TaVO5 [P21/m], (010) surface, 7.5 Å film
functional: PBE+U
ionization potential: 6.38 eV

AlB2P3 [P3m1], (11-20) surface, 6.8 Å film
functional: DFT-PBEsol
ionization potential: 5.40 eV

keatite (silica), (001) slab, 9.1 Å film
functional: DFT-PBEsol
ionization potential: 7.92 eV
experiment: SiO2 (amorphous): ionisation energy = 9.4 eV

monoclinic aluminum tantalate [P2/c], (001) slab, 9.8 Å film
functional: HSE06@PBE
ionization potential: 8.01 eV

ZnP2O6 [C2/c], (001) surface, 4.7 Å film
functional: RPBE
ionization potential: 8.05 eV

monoclinic ordered GaP0.25As0.75 [Cm], (010) slab, 10.1 Å film
functional: DFT (LDA)
ionization potential: 5.15 eV

Ga4AlP5 [I-4m2], (100) surface, 7.7 Å film
functional: PBE+D3(BJ)
ionization potential: 5.44 eV

monoclinic ordered Hf0.5Zr0.5S2 [P2/m], 2D sheet, 1 layer
functional: SCAN
ionization potential: 6.71 eV

tetragonal bismuth oxyiodide, 2D sheet, 3 layers
functional: HSE06@PBE
ionization potential: 6.83 eV

Sn2SSe3 [Cm], sheet, 2 layers
functional: DFT (LDA)
remark: doubtful
ionization potential: 6.16 eV

beta-Cu2HgI4 [I-42m], (101) surface, 5.6 Å film
functional: DFT (LDA)
ionization potential: 5.54 eV

zinc-blende gallium antimonide, (110) slab, 17.6 Å film
functional: DFT-r2SCAN
ionization potential: 4.67 eV
experiment: ionisation energy = 4.79 eV (single crystal, (110) face, 1x1 surface)

trigonal copper indium diselenide [P3m1], (11-20) slab, 4.1 Å film
functional: DFT-PBE
ionization potential: 5.00 eV
experiment: CuInSe2 (I-42d): ionisation energy = 5.65 eV (single crystal, (011) face, photoelectron spectroscopy)

BiSbTe3, sheet
functional: HSEsol
ionization potential: 5.48 eV

tetragonal Cs2FI [P4/mbm], (100) slab, 17.4 Å film
functional: DFT-PBEsol
ionization potential: 3.32 eV

α-gallium oxide, (0001) slab, 9.0 Å film
functional: DFT (LDA)
ionization potential: 7.05 eV